Within PBE, monoclinic AgAl3(010) (C2/m, No. 12) (7.4 Å film) is found to have a DOS near E_F (about ±0.2 eV) of 0.419 states/eV per atom.
Within PBE0@PBE, rhombohedral MgO2Zn(11-20) (R-3m, No. 166) (7.6 Å film) is found to have a valence band maximum below the vacuum level of 6.5 eV.
Within PW91, the (010) surface of YScInN3 (Imm2) (4.7 Å film) is found to have a valence band maximum below the vacuum level of 3.7 eV.
The (110) surface of Th (Fm-3m) (5.3 Å film) was studied in r2SCAN+SOC, where its theoretical band gap E_g equals 0.0 eV. As measured, bulk Th (Fm-3m) has a band gap of 0 eV (a metal, no gap).
Within HSE06@PBE, the neutral Te vacancy (site 5 of 5) in rhombohedral In7Te10 (R32, No. 155) (34-atom cell) is found to have a theoretical largest E_g near the Fermi energy of 1.280 eV and a theoretical electronic gap between occupied and empty levels of 1.280 eV.
The neutral N vacancy in cubic F3Mg3N (Pm-3m, No. 221) (28-atom cell) was studied in AM05 (remark: doubtful), where its net spin magnetic moment per cell equals 0.500 μB and its largest single-site spin moment (m_max) equals 0.013 μB.
L12 Ag3Au (Pm-3m) was studied in PBE, where its E_form equals 0.0 eV per atom.
Ge on the In site (site 2 of 2) in monoclinic Al2As3GaIn3Sb3 (Cm, No. 8) (16.7% Ge) was studied in PBE (remark: doubtful), where its DOS near E_F (about ±0.4 eV) equals 0.152 states/eV per atom.
Within PBEsol, hcp Ni (P63/mmc, No. 194) is found to have an a-axis length of 2.444 Å, a c-axis length of 4.020 Å, a theoretical density of 9.375 g/cm^3, an average nearest-neighbor distance ⟨d_NN⟩ of 2.444 Å and a shortest interatomic contact of 2.444 Å. In the lab, it shows a = 2.5, c = 4.09 Å (α, hcp). In the lab, Ni (Fm-3m) shows a density of 8.902 g/cm³ (at STP).
The neutral O vacancy in monoclinic BaO6Ta3 (Cm, No. 8) (30-atom cell, from the pure elements) was studied in r²SCAN (remark: doubtful: it includes the strain energy of another functional's geometry), where its energy of formation equals 5.6 eV.
tetragonal Cd4MgSe5 (I-4m2, No. 119) was studied in PBEsol, where its directionally averaged hole effective mass (harmonic mean) equals 0.217 m0, its Hill shear modulus equals 15.20 GPa, its VRH-averaged elastic modulus E equals 41.50 GPa, its elastic modulus C11 equals 77.09 GPa and its elastic modulus C12 equals 32.40 GPa.
Si was studied in PBEsol, where its highest zone-center phonon frequency of the computed cell equals 509.0 1/cm.